1. Li₂NiSiO₄ (lithium nickel silicate) (Fmm2): r²SCAN+U volume 10.0 Å³ per atom
2. Ac₃NS₃ (R3c): hybrid DFT (HSE06) calculated least direct gap 3.32 eV
3. Ca2Lu2S5 (Cm): r²SCAN+rVV10 net magnetic moment 0.00 μB per atom
4. MoBe (Pm-3m): DFT (r2SCAN) net magnetic moment 0.00 μB per atom
5. ordered SrSe₀.₅S₀.₅ (R3̄m): DD-RSH-CAM with spin-orbit coupling calculated excess of the least direct gap over the band gap by DD-RSH-CAM 0.63 eV
6. LiAl₃O₂N₂ (P3̄m1): DFT (r2SCAN) net magnetic moment 0.00 μB per atom
7. RbLuInF₇ (Cc): DFT (r2SCAN) volume 15.3 Å³ per atom
8. ThGeF8 (Cm): r²SCAN+rVV10 density 5.09 g/cm³, cohesive energy 5.25 eV/atom
9. Na5Ag2Nb4O8 (P-3m1): DFT (r2SCAN) formation energy -2.06 eV per atom
10. Cs3AsCl6 (Fm-3m): r²SCAN+rVV10 density 3.16 g/cm³, energy above competing phases 91 meV/atom, cohesive energy 3.06 eV/atom
11. CsCu3CdF12 (R-3m), double counting: following, kelvin: 600: PBEsol+DMFT at 600 K magnetic ions' share of the states at the poorer edge of the gap by DMFT, taken as 0 if there is no gap or a wide band sets it 27 %
12. Ca₃CuOsO₆ (R3̄c): DFT (r2SCAN) density 5.78 g/cm³, cohesive energy 5.43 eV/atom
13. MnPtIn (P63/mmc): DFT (r2SCAN) density 11.61 g/cm³, energy above competing phases 95 meV/atom, cohesive energy 4.26 eV/atom, states at Fermi level 0.32 per eV per atom
14. Na3BiO4 (C2/c): DFT-PBE net magnetic moment 0.00 μB per atom
15. FeGaReO6 (P-421m): r²SCAN+rVV10 volume 10.3 Å³ per atom
16. Hf₂NbB₄N (P6₃/mmc): PBEsol, at 300 K with vibrations volume at 300 K with vibrations by PBEsol 10.01 Å³ per atom
17. Mg₂AgAu₄Pb (P6₃/mmc): DFT (r2SCAN) formation energy -0.31 eV per atom
18. Ba2SbBSe5 (Cm): r²SCAN+rVV10 volume 30.9 Å³ per atom
19. Fe₂CrF₇ (C2/m): r²SCAN+U (remark: the magnetic order is undecided) largest atomic moment 3.45 μB, magnetisation 0.47 T, lead of parallel spins over the best other order -1.2 meV per magnetic atom
20. cubic perovskite CsHgF₃ (Pm3̄m): hybrid DFT (HSE06) calculated least direct gap 4.74 eV, density 6.61 g/cm³, energy above competing phases -34 meV/atom
21. TlAgOF₂ (Pnma): DFT (r2SCAN) formation energy -1.27 eV per atom
22. Ho₂NiPt₇ (Pmm2): DFT (r2SCAN) (remark: the crystal is unstable) energy given off on taking up O2 9.70 eV per molecule
23. RbBF₄ (rubidium tetrafluoroborate) (I4̄): r²SCAN+rVV10 formation energy -3.26 eV per atom [experimental value: RbBF4 (Pnma): formation enthalpy -1880 kJ/mol, or -3.247 eV/atom (298.15 K, National Bureau of Standards critical evaluation of thermochemical measurements)]
24. VF₄ (vanadium tetrafluoride) (Cmce): r²SCAN+U+rVV10 largest atomic moment 0.75 μB, magnetisation 0.00 T, lead of parallel spins over the best other order -11 meV per magnetic atom